Computed values

EuIrAl4Si2 (P4/mmm); r2SCAN; magnetic moment 0.00 μB per atom; vs experiment: saturation moment per atom 0.875 μB (tetragonal ordered KCu4S3-type, single crystal, 2 K, isothermal magnetization)
SrInF5 (C2/c); r2SCAN; elastic constant (C44) 37.3 GPa; elastic constant (C55) 64.1 GPa; elastic constant (C66) 32.5 GPa; elastic constant (C15) 5.5 GPa; elastic constant (C25) 16.9 GPa; elastic constant (C35) 3.1 GPa
SmPdCd (P-62m); r2SCAN; elastic constant (C11) 119 GPa; elastic constant (C12) 72.5 GPa; elastic constant (C13) 73.6 GPa; elastic constant (C33) 103 GPa; elastic constant (C44) 33.0 GPa
RbHTe (Amm2); r2SCAN+rVV10; mean Bader basin volume (Rb) 30.4 Å³; mean Bader basin volume (H) 8.7 Å³; mean Bader basin volume (Te) 52.2 Å³
V4Mn5Al (P4/mmm); r2SCAN; magnetic moment 0.46 μB per atom
RbZnNiCl6 (C2); r2SCAN+U+rVV10; distance to the next valence band of its spin 0.04 eV
Rb6PoO6 (R-3); r2SCAN; field gradient Vzz (Rb) -12.1 ×10²¹ V/m²; field gradient's asymmetry (Rb) 0.66; quadrupole coupling size (Rb) 39.1 MHz; highest NQR line (Rb) 20.9 MHz; field gradient Vzz (Po) 0.51 ×10²¹ V/m²; field gradient's asymmetry (Po) 0.00
CsRb2AlS3 (C2/m); r2SCAN+rVV10; electron effective mass 0.36 electron masses